Calculated properties

[DFT (PBEsol)] tetragonal YNi2In4 (space group I4/mmm, No. 139): calculated band gap = 0.00 eV
[HSE06 hybrid DFT] tetragonal CaRu2Sb2 (space group I4/mmm, No. 139): calculated band gap = 0.00 eV
[SCAN] tetragonal BeZn2CdTe4 (space group P-42m, No. 111): calculated band gap = 1.74 eV
[r²SCAN0] wurtzite InP (space group P6_3mc, No. 186): calculated band gap = 2.33 eV; vs measured: InP (P63mc): band gap = 1.42 eV (nanostructure, 300 K, photoluminescence)
[GW (G0W0@HSE06)] zincblende AlN, +4.5% uniaxial strain parallel to [001]: calculated band gap = 5.14 eV; vs measured: unstrained AlN (zincblende, F-43m): band gap = 5.34 eV
[mTASK] orthorhombic SrNb2O6 (space group Pbam, No. 55): calculated band gap = 3.79 eV; vs measured: SrNb2O6 (P21/c): band gap = 4.18 eV (powder, UV-vis diffuse reflectance absorption edge)
[DFT (PBEsol)] orthorhombic HgMg3TeSe3 (space group Amm2, No. 38): calculated band gap = 0.75 eV
[B1WC] rhombohedral Hg4Se3Te (space group R3m, No. 160): calculated band gap = 0.00 eV
[r2SCAN meta-GGA] tetragonal SrZnAgSn2 (space group I-4m2, No. 119), keeping the SrMgAgSn2 lattice: calculated band gap = 0.00 eV
[r2SCAN meta-GGA] VTa3 (space group P4/mmm), on the lattice of VW3: calculated band gap = 0.00 eV
[HSE06+D3(BJ)] trigonal Sn4ZrS5Se5 (space group P3m1, No. 156): calculated band gap = 1.15 eV
[DFT (PBEsol)] tetragonal Cr2Pd (space group P4/nmm, No. 129), at p = 2 GPa: calculated band gap = 0.00 eV
[r2SCAN meta-GGA] tetragonal Li2MgZnAs2 (space group P-4m2, No. 115): calculated band gap = 1.59 eV
[DFT-LDA] monoclinic TiTaSi2 (space group P2/m, No. 10): calculated band gap = 0.00 eV
[PBEsol+U] orthorhombic CdPbGeO4 (space group Pmc2_1, No. 26): calculated band gap = 0.00 eV
[HSE06 hybrid DFT] monoclinic GaAl3N3Sb (space group Cm, No. 8): calculated band gap = 0.00 eV
[r²SCAN+D3(BJ)-ATM] rhombohedral Ca2CdWO6 (space group R3, No. 146): calculated band gap = 3.62 eV
[r²SCANh] orthorhombic Ca2Cd2AsS2Cl (space group Imm2, No. 44): calculated band gap = 1.38 eV
[HISS] monoclinic Sr2SbSnP (space group P2_1/m, No. 11): calculated band gap = 1.01 eV
[r2SCAN meta-GGA] Ca3BSbO3 (space group P63/mmc): calculated band gap = 2.55 eV
[QSGW] TlPF6 (space group R-3m): calculated band gap = 10.93 eV
[rSCAN] Mg2Hg4SeS5 (space group Cm): calculated band gap = 0.87 eV
[HISS] monoclinic Y2Zn3Al (space group Cm, No. 8): calculated band gap = 0.00 eV
[mBJ] rhombohedral Pb3MgS3Se (space group R3m, No. 160): calculated band gap = 0.99 eV
[DFT (PBEsol)] Ti2ZnN MAX phase, ε_biax = +2% in the (0001) plane: calculated band gap = 0.00 eV
[mBEEF] hexagonal CaCuGe (space group P-6m2, No. 187), keeping the SrCuGe lattice: calculated band gap = 0.00 eV
[HSE06 hybrid DFT] tetragonal HfRhPdZn (space group I-4m2, No. 119): calculated band gap = 0.00 eV
[HSE06 hybrid DFT] monoclinic Sc2GeSe (space group C2/m, No. 12): calculated band gap = 0.00 eV
[GW (G0W0@r²SCAN)] BaSr2O3 (space group Cmcm): calculated band gap = 4.18 eV
[HSE06 hybrid DFT] TiFeTe (space group F-43m): calculated band gap = 2.05 eV
[HSEsol] monoclinic Cs3TlIn2O6 (space group C2/m, No. 12): calculated band gap = 2.71 eV
[DFT (PBEsol)] cubic BAs (space group F-43m, No. 216), at p = 12 GPa: calculated band gap = 1.00 eV; vs measured: BAs (zincblende, F-43m) at ambient pressure: band gap = 1.82 eV